DFT results

| compound | space group | system | method | remark | highest phonon wavenumber at q = 0 (without LO–TO splitting) [1/cm] | experimental value |
|---|---|---|---|---|---|---|
| NbHfPb2O6 | #160 | - | GGA-PBEsol | without LO-TO splitting | 780 | - |
| ZnAlNO | Pmc21 | - | GGA-PBEsol | without LO-TO splitting | 770 | - |
| CuPdBa2 | #38 | - | GGA-PBEsol | without LO-TO splitting | 143 | - |
| ZnHgCdMgTe4 | #6 | - | HSE | without LO-TO splitting | 249 | - |
| Na2ScInI6 | R3 | - | PET-OMat-S (machine-learned potential) | without LO-TO splitting | 187 | - |
| Be3N2 | #194 | - | GGA-PBEsol | without LO-TO splitting | 1108 | - |
| TaAu | P4/mmm | - | HISS | without LO-TO splitting | 148 | - |
| cinnabar-type HgSe | - | -1.5% biaxial strain parallel to (11-20) | MACE-MPA-0+D3(BJ) (machine-learned potential) | without LO-TO splitting | 205 | unstrained HgSe (F-43m): highest zone-centre phonon 133 cm⁻¹ (90 K, Raman scattering) |